Within DFT-PBE, Ga3Co2Pr7 (space group No. 8) is found to have a V/N of 26.0 Å^3/atom.

Ti2PbSrO6 (space group No. 225) was studied in DFT-PBEsol, where its V/N equals 12.0 Å^3/atom.

Within DFT-r2SCAN, wurtzite ZnTe (+1.5% (0001) biaxial strain) is found to have a V/N of 29.0 Å^3/atom. When unstrained ZnTe (P63mc) is measured, the volume is 27.59 Å³/atom (diffraction).

TiNbSr2O6 (space group No. 123) (+4.5% (001) biaxial strain) was studied in DFT-r2SCAN, where its V/N equals 13.4 Å^3/atom.

Within DFT-PBE, ordered Sc0.125Al0.875N (space group No. 6) is found to have a V/N of 11.1 Å^3/atom.

ordered InAs0.5Sb0.5 (space group No. 160) was studied in DFT-PBEsol, where its V/N equals 31.4 Å^3/atom.

Tl3AsSe3 (space group No. 160) (-1% (10-10) biaxial strain) was studied in WC, where its V/N equals 28.2 Å^3/atom. In experiments on unstrained Tl3AsSe3 (R3m), the volume is 28.50 Å³/atom (diffraction).

ordered AlSb0.25As0.75 (space group No. 215) was studied in PET-OMAD-S (machine-learned potential), where its V/N equals 24.4 Å^3/atom.

GeSi3 (space group Pmn21) was studied in DFT-PBEsol, where its V/N equals 20.6 Å^3/atom.

CdSn3O4 (space group No. 12) was studied in rev-vdW-DF2, where its V/N equals 16.5 Å^3/atom.

Within DFT-r2SCAN, NiAl (space group R-3m) is found to have a V/N of 12.2 Å^3/atom. When NiAl (Pm-3m) is measured, the volume is 11.96 Å³/atom (diffraction).

GeSnO3 (space group Pm-3m) was studied in DFT (LDA), where its V/N equals 12.4 Å^3/atom.

AlGa2Sb2As (space group No. 156) was studied in DFT-PBEsol, where its V/N equals 26.7 Å^3/atom.

Within DFT-PBEsol, Li2NbSe2 (space group Fmm2) is found to have a V/N of 20.3 Å^3/atom.

nitratine (NaNO3) (space group R-3c) (+0.5% uniaxial strain along [11-20]) was studied in DFT-PBEsol, where its V/N equals 12.4 Å^3/atom. Experimentally, unstrained NaNO3 (R-3c) has a volume of 12.69 Å³/atom (diffraction).

BiSbO4 (space group No. 115) (5 GPa) was studied in DFT-PBEsol, where its V/N equals 12.3 Å^3/atom. Experimentally, BiSbO4 (C2/c) at ambient pressure has a volume of 12.86 Å³/atom (293 K, diffraction).